| Crystal | Symmetry | System | experimental value | Theory | Remark | Result |
|---|---|---|---|---|---|---|
| Cd3PbS4 | Amm2, orthorhombic | - | - | GGA-PBEsol | - | atomic volume 27 A^3/atom |
| CoNiSi2 | P21, monoclinic | +3% uniaxial strain along [001] | - | GGA-PBE | - | longest Ni–neighbour distance in the first coordination sphere 2.831 angstrom; mean strain normal to the load axis -0.950 % |
| CoAu2Cu | C2/m | -1% biaxial strain in the (100) plane | - | RPBE | - | density of electronic states g(E) within roughly 0.2 eV on either side of the Fermi level 0.951 states/eV per atom; mean Fermi speed 2.819 10⁵ m/s; spin polarization P close to the Fermi level -70.80 %; highest spin moment of any atom 1.853 μB; E(ε) − E(0) 2.470 meV/atom; average in-plane stress (tensile positive) -2.607 GPa |
| Zn5SSe3Te | Imm2 | - | - | HSE06 | - | calculated Eg 2.2 eV |
| SrSnTi2Se6 | P4/mmm | at 4.5 GPa | - | GGA-PBEsol | doubtful | density of electronic states g(E) within roughly 0.2 eV on either side of the Fermi level 0.360 states/eV per atom |
| Cd6Se5Te | P3m1, trigonal | - | - | r²SCAN | - | hole conductivity effective mass (directional harmonic mean) 0.316 m_e |
| Mg3Cd3P4 | P-42m, tetragonal | - | - | GGA-PBEsol | doubtful | hole conductivity effective mass (directional harmonic mean) 0.167 m_e |
| ZrAgZnC2 | I-4m2, tetragonal | -0.8% biaxial strain in the (001) plane | - | PET-OMAD-S (machine-learned potential) | without LO-TO splitting | highest phonon wavenumber at q = 0 (without LO–TO splitting) 650 cm-1 |
| Sn3As4 | P63/m, hexagonal | - | - | PET-OMat-S (machine-learned potential) | - | atomic volume 33 A^3/atom |
| AlBN2 | Cm | +1% biaxial strain in the (001) plane | - | GGA-PBE | - | electron effective mass 0.76 m_e |
| Ga4AlSbAs4 | R3m | - | - | GFN1-xTB (tight binding) | - | atomic volume 25 A^3/atom |
| Na2AgBi3S6 | C2/m, monoclinic | -0.5% biaxial strain in the (001) plane | - | GGA-PBE | - | lattice parameter along the a axis 20.87 angstrom; unit cell dimension b 4.033 angstrom; lattice constant c 7.158 angstrom; density 5.674 g cm⁻³; avg. NN distance rNN 2.812 angstrom; minimum first-shell distance around Na 2.877 angstrom |
| ZrTi3Si8 | C222, orthorhombic | +1.5% biaxial strain in the (001) plane | - | GGA-PBE | - | longest Ti–neighbour distance in the first coordination sphere 2.900 angstrom; (001) out-of-plane strain -0.489 % |
| SrBi | Cmcm, orthorhombic | - | - | GGA-PBE | - | density of electronic states g(E) within roughly 0.2 eV on either side of the Fermi level 0.800 states/eV per atom; mean Fermi speed 4.016 10⁵ m/s |
| AgPbAs | P42/mmc, tetragonal | at 1.5 GPa | - | GGA-PBEsol | - | lowest zone-centre optic mode frequency (negative when imaginary) -64.58 cm-1 |
| Sn3S2Se4 | - | sheet, +1.6% biaxial strain in its plane | - | HSE06 | - | calculated Eg 1.6 eV |
| zincblende cadmium(II) selenide | F-43m, cubic | - | CdSe (P63mc): volume 28.05 Å³/atom (diffraction) | MACE-MPA-0 (machine-learned potential) | - | atomic volume 30 A^3/atom |
| titanium orthosilicate | F-43m, cubic | - | - | GW (G₀W₀@LDA) | - | calculated smallest direct gap 7.502 eV |
| Sb2Ga2P3As | Pm | - | - | GGA-PBEsol | - | mean Sb-site bond distance (CN = 4) 2.853 angstrom |
| 10H-carborundum | P3m1, trigonal | - | SiC (6H): band gap 3.03 eV (indirect; same value listed for 0 K and room temperature) | GGA-PBE | - | calculated Eg 2.0 eV |
| Hf5VCN5 | P3m1, trigonal | at 8 GPa | - | GGA-PBE | - | atomic volume 11 A^3/atom |
| PdPt3Ge4 | Pm, monoclinic | - | - | PET-OMat-S (machine-learned potential) | - | lowest zone-centre optic mode frequency (negative when imaginary) 44.11 cm-1 |
| AuInSTe | R3m, rhombohedral | - | - | GGA-PBE | - | density 6.601 g cm⁻³; avg. NN distance rNN 2.574 angstrom; lattice parameter along the a axis 4.333 angstrom; lattice constant c 21.89 angstrom; average first-shell bond length around the In site 2.465 angstrom |
| orthorhombic silicon(IV) selenide | - | - | a = 5.998 Å (structure determination, on the paper's own axes), density 3.65 g/cm³ | r²SCAN+D3(BJ) | - | lattice parameter along the a axis 5.946 angstrom; unit cell dimension b 9.669 angstrom; lattice constant c 5.839 angstrom; density 3.681 g cm⁻³; avg. NN distance rNN 2.280 angstrom; minimum first-shell distance around Si 2.280 angstrom |
| Sc2GaAlN4 | P4/mmm, tetragonal | - | - | PET-MAD-S 1.6 (machine-learned potential) | - | atomic volume 10 A^3/atom |
| Sn2CdO3 | Cmme | - | - | GGA-PBE | - | density of electronic states g(E) within roughly 0.4 eV on either side of the Fermi level 0.175 states/eV per atom |
| Zn3SbAs | Cmme, orthorhombic | at 1.5 GPa | - | GGA-PBEsol | - | calculated Eg 0.0 eV |
| hexagonal boron nitride | - | +1% uniaxial strain along [0001] | - | r²SCAN+rVV10 | doubtful | hole conductivity effective mass (directional harmonic mean) 1.026 m_e |
| Sc2GaN3 | C2/m | -1% uniaxial strain along [100] | - | GGA-PBE | - | hole conductivity effective mass (directional harmonic mean) 0.569 m_e; E(ε) − E(0) 1.271 meV/atom; uniaxial normal stress (compression negative) -3.549 GPa |
| HfSiCSn | P3m1 | on the lattice of GeSiCSn | - | LDA | - | density of states at the Fermi level 0.628 states/eV per atom |
| TiCo2Al | P4/mmm | - | TiCo2Al (Fm-3m): ordered moment 0.35 μB (for Co) | LDA | - | density of electronic states g(E) within roughly 0.2 eV on either side of the Fermi level 0.820 states/eV per atom; mean Fermi speed 2.603 10⁵ m/s; highest spin moment of any atom 0.032 μB |
| Ge2ScSbTe5 | Cm, monoclinic | - | - | MACE-MPA-0 (machine-learned potential) | without LO-TO splitting | highest phonon wavenumber at q = 0 (without LO–TO splitting) 174 cm-1 |